Calculated properties

B3N2P (Imm2, No. 44)
functional: AM05
average volume per atom: 7.6 Å³ per atom

TaCoCuAl intermetallic (Pmm2, No. 25)
functional: DFT (PBEsol)
average volume per atom: 13.4 Å³ per atom

zirconium ruthenium silicide Zr2RuSi2 (Immm, No. 71)
functional: TM
average volume per atom: 16.5 Å³ per atom

europium lanthanum palladium antimonide EuLaPd2Sb2 (P-3m1, No. 164)
functional: DFT (PBEsol)
average volume per atom: 24.4 Å³ per atom

AlGa2InSb3As (P1, No. 1)
functional: HISS
average volume per atom: 28.3 Å³ per atom

SnPbTe2 (P4/mmm)
functional: PET-OMAD-S (machine-learned potential)
average volume per atom: 32.3 Å³ per atom

ZrMn4Cu intermetallic (F-43m, No. 216)
functional: SevenNet-l3i5 (machine-learned potential)
average volume per atom: 12.6 Å³ per atom

copper tantalum nitride CuTaN2 (P4/mmm, No. 123)
functional: rMS-RPBEl
average volume per atom: 10.1 Å³ per atom
experiment: CuTaN2 (R-3m): volume = 12.38 Å³/atom (293 K, diffraction)

vanadium germanide V5Ge (Cmmm, No. 65), under an applied pressure of 15 GPa
functional: AM05
average volume per atom: 12.2 Å³ per atom

ω-Nb (P6/mmm, No. 191), -1.5% [1-100] uniaxial strain
functional: DFT (PBEsol)
average volume per atom: 17.8 Å³ per atom
experiment: unstrained Nb (Im-3m): volume = 17.98 Å³/atom (diffraction)

TlAsS2 (R3m, No. 160)
functional: LC-ωPBE+SOC
average volume per atom: 23.2 Å³ per atom
experiment: TlAsS2 (P21/c): volume = 25.65 Å³/atom (diffraction)

Al2In2As3P (Amm2, No. 38)
functional: DFT (PBEsol)
average volume per atom: 24.6 Å³ per atom

CoPtF6 (R-3), +0.8% biaxial strain in the (10-10) plane
functional: DFT (r2SCAN)
average volume per atom: 12.4 Å³ per atom
experiment: unstrained CoPtF6 (R-3): volume = 12.46 Å³/atom (diffraction)

Ga2Cu2Se3S (C2, No. 5), under an applied pressure of 1 GPa
functional: DFT (PBEsol)
average volume per atom: 20.4 Å³ per atom

sodium tin hydride NaSnH (P21/m, No. 11)
functional: DFT (PBEsol)
average volume per atom: 20.9 Å³ per atom

hafnium cobalt silicide Hf4CoSi (I422, No. 97)
functional: DFT (PBEsol)
average volume per atom: 17.7 Å³ per atom

Ga3Ni3RuFe2Mn3 (Imm2, No. 44)
functional: DFT (r2SCAN)
average volume per atom: 12.0 Å³ per atom

GaPOSe2S (P1, No. 1)
functional: MACE-MPA-0 (machine-learned potential)
average volume per atom: 24.4 Å³ per atom

TiNiCoAl intermetallic (F-43m, No. 216)
functional: SCAN
remark: doubtful: a missing or small moment may come from starting with too little spin, or none
average volume per atom: 12.1 Å³ per atom

HgCd3S2Se2 (R3m, No. 160)
functional: hybrid DFT (HSE06)
average volume per atom: 27.3 Å³ per atom

LiSeO3F (C2/m, No. 12)
functional: r2SCAN+D4
average volume per atom: 13.5 Å³ per atom

ZnSr2O2Br2 (C2/m, No. 12)
functional: r2SCAN+D3(BJ)-ATM
average volume per atom: 21.6 Å³ per atom

strontium lead telluride Sr4PbTe5 (I4/mmm, No. 139)
functional: DFT (r2SCAN)
average volume per atom: 37.2 Å³ per atom

HP-Bi2O3 (P31c, No. 159), under biaxial strain of -0.8% in the (0001) plane
functional: DFT (r2SCAN)
average volume per atom: 15.8 Å³ per atom
experiment: unstrained Bi2O3 (P-421c): volume = 16.88 Å³/atom (diffraction)